Calculated properties

Ti2Zr2S7Se [P3m1] | r2SCAN+D3(BJ) | V/N 21 A^3/atom
Sr$_{2}$Y$_{2}$O$_{2}$S$_{3}$ [C2/m] | DFT-HSE06 | theoretical band gap 3.3 eV
Cs$_{2}$CaPbBr$_{6}$ [Fm$\bar{3}$m] | DFT-HSE06 | V/N 40 A^3/atom
TaAlGe [I4mm], in the unit cell of WAlGe | PBEsol+SOC | density of states N(E) averaged over approximately E$_{F}$ ± 0.2 eV 0.767 states/eV per atom | average Fermi velocity 3.512 10⁵ m/s
BePb$_{3}$Te$_{3}$S [R3m], in the unit cell of BeHg$_{3}$Te$_{3}$S | TASK | density of states N(E) averaged over approximately E$_{F}$ ± 0.2 eV 0.094 states/eV per atom
Ir$_{3}$Co$_{2}$ [Cmmm] | DFT-PBEsol | density of states N(E) averaged over approximately E$_{F}$ ± 0.2 eV 1.159 states/eV per atom | spin polarisation in the vicinity of the Fermi level -2.29 % | G$_{H}$ 165.0 GPa | isotropic Young's modulus in the Voigt–Reuss–Hill (VRH) scheme 420.8 GPa | largest local magnetic moment (spin contribution) 1.543 μB | ν$_{H}$ 0.275
cobalt phosphoselenide [P2$_{1}$/c], (100) in-plane biaxial strain of +1.2% | PET-OMat-S (machine-learned potential) | strain energy E$_{s}$ 4.415 meV atom⁻¹ | mean in-plane stress (negative in compression) 3.826 GPa
Mo$_{2}$V$_{2}$FeCoGa$_{2}$ [P$\bar{4}$m2] | DFT-PBEsol | density of states N(E) averaged over approximately E$_{F}$ ± 0.2 eV 0.977 states/eV per atom | spin polarisation in the vicinity of the Fermi level -45.14 % | largest local magnetic moment (spin contribution) 1.225 μB
HfVSnS6 [P3m1], spins alternating (10-10) planes | rev-vdW-DF2 | density of states N(E) averaged over approximately E$_{F}$ ± 0.4 eV 0.378 states/eV per atom | largest local magnetic moment (spin contribution) 0.922 μB | ΔE with respect to the FM-initialized state 79.82 meV per V atom
delafossite PdCoO$_{2}$ [R$\bar{3}$m], uniaxially strained by +2% along [0001], zero transverse strain | DFT-HSE06 | theoretical band gap 0.0 eV; vs measured: unstrained PdCoO2 (delafossite, R-3m): band gap = 0 eV (metallic, no gap)
Pd2In3 [P-3m1], -3% biaxial strain in the (10-10) plane, other dimensions held | DFT-PBEsol | theoretical band gap 0.0 eV
magnesium tantalate [P4$_{2}$/mnm], uniaxial [110] strain of +1.5% | DFT-r2SCAN | V/N 12 A^3/atom; vs measured: unstrained MgTa2O6 (P42/mnm): volume = 11.38 Å³/atom (diffraction)
PbSnTe2 [Amm2] | DFT (LDA) (remark: doubtful: it includes the strain energy of another functional's geometry) | E$_{form}$ -0.3 eV atom⁻¹
Ti$_{3}$WAl$_{2}$ [P4/mmm] | DFT (LDA) | density of states N(E) averaged over approximately E$_{F}$ ± 0.2 eV 0.665 states/eV per atom
V$_{7}$Co [Im$\bar{3}$m] | PET-OMat-S (machine-learned potential) | G$_{H}$ 34.66 GPa | isotropic Young's modulus in the Voigt–Reuss–Hill (VRH) scheme 97.88 GPa | c$_{11}$ 302.9 GPa | c$_{12}$ 126.9 GPa | c$_{44}$ 16.38 GPa | ν$_{H}$ 0.412
SrNiPdSi [P$\bar{3}$m1] | PET-OMat-S (machine-learned potential) | V/N 20 A^3/atom
TaAlSi [P3$_{1}$12] | PET-OMat-S (machine-learned potential) | bulk modulus 155 GPa
SrMnSn [P4/nmm], at p = 1 GPa | DFT-r2SCAN | V/N 27 A^3/atom; vs measured: SrMnSn (P4/nmm) at ambient pressure: volume = 28.01 Å³/atom (diffraction)
ordered Mg$_{0.375}$Hg$_{0.125}$Zn$_{0.5}$Se [P3m1] | PET-MAD-S 1.6 (machine-learned potential) | V/N 25 A^3/atom
α-carbon tetrafluoride [C2/c], at p = 1 GPa | HSE06+D3 | maximum distance from C to its first-shell neighbors 1.325 Å | ΔV/V -9.326 %
CoNi$_{3}$ [P$\bar{6}$m2], +1.5% equibiaxial strain in (0001), other strain components zero | MEAM (force field) | strain energy E$_{s}$ 7.032 meV atom⁻¹ | mean in-plane stress (negative in compression) 6.559 GPa
GaBN$_{2}$ [P$\bar{6}$m2], at p = 2 GPa | DFT (LDA) (remark: doubtful: it relaxed to a cell whose proportions differ from the given one's by over 8%) | V/N 11 A^3/atom
In$_{2}$Sn$_{7}$ [P$\bar{3}$1m] | DFT-PBEsol | V/N 26 A^3/atom
HfTaV$_{2}$Ge$_{2}$ [P4mm] | PET-OMAD-S (machine-learned potential) | E$_{form}$ -0.6 eV atom⁻¹